Simulation summary

compound, space group, case, functional, remark, electron effective mass [electron masses], observed
tetragonal InGaP₂, "P-4m2, #115", fixed InAlP₂ cell, DFT (LDA), -, 0.07, "InGaP2 (alloy, F-43m): electron mass = 0.092 m_e (film, optically detected cyclotron resonance)"
GeSiO4, Cmmm, "+3% uniaxial strain along [100], other dimensions held", DFT-PBEsol, -, 0.31, -
monoclinic GeSi₃, "Cm, #8", "+1.5% strain along [100], no Poisson relaxation", GFN1-xTB (tight binding), -, 0.37, -
InAl2Sb2As, P3m1, -, DFT-PBEsol, doubtful: the gap is so narrow that the bands may be inverted, 0.03, -
SrPbZr2O6, P4/mmm, on the lattice of SrPbTi2O6, DFT-PBEsol, doubtful, 0.86, -
tetragonal Ba₂HfZrO₆, "P4/mmm, #123", "(110) biaxial strain, ε∥ = -2.4%, ε⊥ = 0", DFT-PBE, -, 0.49, -
LaTa3O9, C2/m, +1.6% uniaxial strain along [001], DFT-PBEsol, doubtful, 0.46, -
cubic Pb₂ZrTiO₆, "Fm-3m, #225", -, DFT-PBE, doubtful, 0.77, -
SnGeSb4Se8, -, sheet, DFT (LDA), -, 0.12, -
rhombohedral GeC, "R-3m, #166", P = 6 GPa, PBE+D3(BJ), doubtful: the gap is so narrow that the bands may be inverted, 0.25, -
InBN2, P3m1, -, revPBE, -, 0.16, -
rhombohedral Ga₆AlP₃As₄, "R3m, #160", +1.5% uniaxial deformation along [11-20], DFT-PBEsol, -, 0.16, -
monoclinic Rb₁₂IClBr₁₀, "C2/m, #12", P = 1.5 GPa, DFT-PBEsol, -, 0.30, -
orthorhombic HfGeSi₂O₈, "Pmmm, #47", -, DFT-r2SCAN, -, 0.50, -
orthorhombic Mg₃Zn₂S₅, "Immm, #71", -3% uniaxial deformation along [010], DFT-PBE, -, 0.31, -
In3GaO6, R32, +2.25% biaxial strain in the (10-10) plane, DFT-PBEsol, -, 0.15, -
HfZr3O8, P-4m2, -, DFT-PBEsol, -, 0.82, -
rhombohedral LiCuCl₂, "R-3m, #166", P = 6 GPa, r²SCAN+D3(BJ), -, 0.42, -
monoclinic GeSi₃O₈, "C2, #5", -, DFT-PBEsol, -, 0.60, -
hexagonal La₂O₂S, "P-3m1, #164", -1.2% biaxial strain parallel to (10-10), DFT-PBE, doubtful, 1.08, -
monoclinic NaFeSn₂O₆, "C2/c, #15", -, LAK, not the ground state, 2.25, -
WMoO₆, -, "freestanding sheet, uniaxial strain εyy = -2%, y in-plane and ⊥ shortest lattice vector", DFT-PBEsol, -, 0.36, -
HfSi3O8, C2, -0.8% uniaxial strain along [001], DFT-PBE, -, 0.61, -
tetragonal KLaSn₂O₆, "P4/mmm, #123", +1% biaxial strain parallel to (110), r²SCAN+rVV10, -, 0.23, -